Calculated properties

Q: What does PBEsol give for the YPt3P (100) surface [I4mm, no. 107] (t_film = 4.0 Å)?
A: The surface energy is 1.57 J/m².

Task: estimate the r²SCAN result for WZ indium phosphide.
Answer: lattice constant a 4.167 Å, lattice constant c 6.842 Å, density 4.706 g/cm³, mean distance to the nearest neighbour 2.554 Å and mean distance from P to its 4 nearest neighbours 2.556 Å
Experimentally, InP (F-43m) has a density of 4.79 g/cm³ (300 K). Experimentally, InP (P63mc) has a = 4.142, c = 6.801 Å (nanostructure, X-ray diffraction).